Simulation summary

MACE-MPA-0 (machine-learned potential) run on In5Al2P2As5 (R3m), +2% uniaxial strain along [0001] finished: elastic strain energy = 3.072 meV per atom, uniaxial stress (+ tensile, − compressive) = 1.828 GPa
DFT (PBE) run on wurtzite ZnS (P63mc), -2.4% biaxial strain in the (0001) plane finished: elastic strain energy = 11.30 meV per atom, average of the two in-plane principal stresses (tension taken as positive) = -3.714 GPa
r2SCAN meta-GGA run on Ba2BiTaO6 (P4/mmm), at 2.5 GPa finished: ΔV/V0 = -1.767 %
SCAN run on SnTaSr₂O₆ (P4/mmm) (remark: doubtful: it includes the strain energy of another functional's geometry) finished: ΔEf = -2.8 eV/atom
DFT (PBEsol) run on TaMo₂N₃ (P3̄m1), at a pressure of 1.5 GPa finished: mean density of states in a window of roughly ±0.2 eV centred on EF = 0.518 states/eV per atom
DFT (PBE) run on Si2CGe (P3m1), +2% biaxial strain in the (10-10) plane finished: calculated VBM–CBM gap = 0.0 eV
DFT (PBEsol) run on Bi₂LuO₄Cl (P4/mmm) finished: calculated direct band gap = 1.480 eV
r2SCAN meta-GGA run on SnSi₅ (P2₁/m), (001) plane strained biaxially by +2% finished: a-axis lattice constant = 5.737 Å, b lattice parameter = 4.050 Å, cell parameter along the c axis = 11.84 Å, calculated density = 3.129 g/cm³, mean nearest-neighbor separation = 2.399 Å, shortest Si nearest-neighbour distance = 2.350 Å
DFT (PBE) run on Al₂Pd (Fm3̄m) finished: mean density of states in a window of roughly ±0.2 eV centred on EF = 0.394 states/eV per atom, mean magnitude of the group velocity on the Fermi surface = 10.42 10⁵ m/s
rev-vdW-DF2 run on CrSBr (Pmmn) finished: longest center-to-vertex distance in the Cr coordination polyhedron = 2.507 Å
DFT (PBEsol) run on ordered Ge₀.₂₅Si₀.₇₅ (P4̄m2) finished: a-axis lattice constant = 3.880 Å, cell parameter along the c axis = 5.485 Å, calculated density = 3.155 g/cm³, mean nearest-neighbor separation = 2.368 Å
SevenNet-l3i5 (machine-learned potential) run on Al₂InSc₃N₆ (Cm) finished: ΔEf = -1.2 eV/atom
MACE-MPA-0 (machine-learned potential) run on Hf₂SrBaO₆ (P4/mmm) finished: ΔEf = -3.5 eV/atom
PBE+D3(BJ) run on 1T-NiTe₂, (0001) plane strained biaxially by +2% finished: lattice strain Δd/d0 of the (0001) planes = -2.065 %
WC run on Al3Sn (Pm-3n) finished: volume per atom = 20 A^3/atom
optB88-vdW run on ordered AlSe₀.₆₂₅S₀.₃₇₅ (Pm), (001) plane strained biaxially by +2.4% finished: hole effective mass (harmonic mean over directions) = 0.451 m₀
PBE+U run on Fe₃Rb₂Cs₂O₅ (P1̄) finished: net spin moment = 0.0 μB per atom
PBE+D3(BJ) run on W2MoS3Se3 (Cm), -0.75% biaxial strain in the (001) plane finished: calculated direct band gap = 1.452 eV
DFT (PBE) run on Zr₂PbBaO₆ (Pmm2), (001) plane strained biaxially by +3% finished: volume per atom = 16 A^3/atom
SevenNet-0 (machine-learned potential) run on TaBiSr₂O₆ (P4/mmm) finished: volume per atom = 16 A^3/atom
PET-OMat-S (machine-learned potential) run on NbVC₂ (P6̄m2) (remark: without LO-TO splitting) finished: ω_max(Γ) = 618 cm⁻¹
DFT (PBEsol) run on MoCoSi (F-43m) finished: mean density of states in a window of roughly ±0.2 eV centred on EF = 1.410 states/eV per atom, mean magnitude of the group velocity on the Fermi surface = 1.846 10⁵ m/s, near-EF spin polarization = 28.85 %, G_VRH = 89.44 GPa, polycrystalline Young's modulus (Hill) = 236.7 GPa, elastic stiffness coefficient c11 = 341.9 GPa
MACE-MPA-0 (machine-learned potential) run on TiHfPb₂O₆ (P4mm), (110) plane strained biaxially by +1.6% finished: volume per atom = 14 A^3/atom
DFT (PBEsol) run on ordered Ge₀.₂₅Si₀.₇₅O₂ (C2/m), under biaxial strain of +2.4% in the (001) plane, other dimensions fixed finished: hole effective mass (harmonic mean over directions) = 1.309 m₀, average of the two in-plane principal stresses (tension taken as positive) = 15.49 GPa
r2SCAN+D3(BJ) run on Mo₂W₂S₃Te₅ (Pm) finished: ΔEf = -0.5 eV/atom
DFT (PBE) run on Pt₆FeMn (P4/mmm), (001) plane strained biaxially by +2% finished: a-axis lattice constant = 3.994 Å, cell parameter along the c axis = 7.665 Å, calculated density = 17.40 g/cm³, mean nearest-neighbor separation = 2.759 Å, shortest Pt nearest-neighbour distance = 2.750 Å, longest center-to-vertex distance in the Pt coordination polyhedron = 2.824 Å
DFT (PBEsol) run on rock salt RbF finished: volume per atom = 22 A^3/atom [measured: volume = 22.43 Å³/atom (diffraction)]
PET-OMat-S (machine-learned potential) run on AlNi₂Co (R3m) finished: ΔEf = -0.1 eV/atom
rigid-ion Morse (force field) run on ordered Ge₀.₅Si₀.₅O₂ (P3̄m1), at a pressure of 2 GPa finished: volume per atom = 19 A^3/atom
PBE+D3(BJ) run on V₂Hf₃Se₈Te₂ (P3m1) finished: a-axis lattice constant = 3.627 Å, cell parameter along the c axis = 30.06 Å, calculated density = 7.393 g/cm³, mean nearest-neighbor separation = 2.628 Å
DFT (PBEsol) run on KLiSe (P4/nmm), -0.8% uniaxial strain along [100] finished: lowest optical phonon frequency at Γ (imaginary shown as negative) = 90.84 cm⁻¹, ε∞ (isotropic average) = 4.127, polarization-averaged long-wavelength refractive index = 2.031
DFT (PBE) run on MnCuRbN₂ (P4̄m2) finished: mean density of states in a window of roughly ±0.2 eV centred on EF = 0.403 states/eV per atom, near-EF spin polarization = 86.63 %, highest spin magnetic moment among all atomic sites = 2.956 μ_B